Simulation summary

- beta-beryllium oxide: GGA-PBEsol G_Hill 128.0 GPa, Young's modulus (Voigt–Reuss–Hill average) 318.2 GPa, E − EWZ 18.84 meV per atom, polycrystalline Poisson's ratio ν (Hill average) 0.243, polycrystalline P-wave velocity 11.39 km s⁻¹; vs expt.: BeO (P63mc): shear modulus 159 GPa, longitudinal speed of sound 12.4 km/s; BeO (hexagonal, P63mc): Poisson's ratio 0.26 (ceramic, 99.5% pure); BeO (wurtzite, P63mc): Young's modulus 350 GPa (ceramic)
- cubic barium fluoride: GGA-PBEsol (remark: doubtful) reciprocal of the direction-averaged inverse hole effective mass 3.430 m0
- scheelite-type silver perrhenate, fixed NaReO₄ cell: r²SCAN (remark: doubtful) theoretical smallest direct gap 2.301 eV
- LiCu2P2 (space group I4/mmm): MACE-MPA-0 (machine-learned potential) heat of formation -0.33 eV atom⁻¹
- B2 ZnY (space group Pm3̄m, no. 221), +1% equibiaxial strain in (001): AM05 electronic DOS in a window of about ±0.2 eV centered on the Fermi energy 1.121 states/eV per atom, ⟨vF⟩ 2.960 10⁵ m/s, E_strain 1.231 meV per atom, mean in-plane normal stress in the tension-positive convention 1.018 GPa
- TiS (space group P4/nmm): GFN1-xTB (tight binding) V/N 15.9 Å^3/atom; vs expt.: TiS (R-3m): volume 14.86 Å³/atom (diffraction)
- NbO (space group Pm-3m), at 1.5 GPa: LDA V/N 11.8 Å^3/atom; vs expt.: NbO (Pm-3m) at ambient pressure: volume 12.44 Å³/atom (diffraction)
- fcc silver, +1.5% equibiaxial strain in (001): GGA-PBEsol longest center-to-vertex distance in the Ag coordination polyhedron 2.909 angstrom